Computed values

Q: What does r2SCAN give for BaSbO3 (R-3) (-2.25% biaxial strain in the (11-20) plane)?
A: The volume per atom is 14.9 Å^3/atom.

Task: estimate the r2SCAN result for MgAgSb (F-43m).
Answer: volume per atom 23.0 Å^3/atom
In experiments on MgAgSb (I-4c2), the volume is 22.27 Å³/atom (diffraction).

Q: What does r2SCAN give for MgSn5 (Cmmm)?
A: The volume per atom is 26.1 Å^3/atom.

Q: What does PBEsol give for cubic boron monoarsenide (F-43m, No. 216)?
A: The volume per atom is 13.7 Å^3/atom.
As measured, BAs (F-43m) has a volume of 13.63 Å³/atom (diffraction).

Task: estimate the PET-OMat-S (machine-learned potential) result for Bi2CuRuO6 (R3, No. 146) (under 6 GPa pressure) (remark: not the ground state).
Answer: volume per atom 12.3 Å^3/atom

Task: estimate the HSE06 result for Fr2PI3Br2 (Cm, No. 8).
Answer: volume per atom 48.7 Å^3/atom

Task: estimate the PBEsol result for NiNb5 (Cmmm, No. 65) (under 15 GPa pressure).
Answer: volume per atom 15.3 Å^3/atom
In the lab, NiNb5 (Fd-3m) at ambient pressure shows a volume of 16.44 Å³/atom (diffraction).

Q: What does PET-OMAD-S (machine-learned potential) give for Ru6YP4 (P-6m2, No. 187)?
A: The volume per atom is 13.7 Å^3/atom.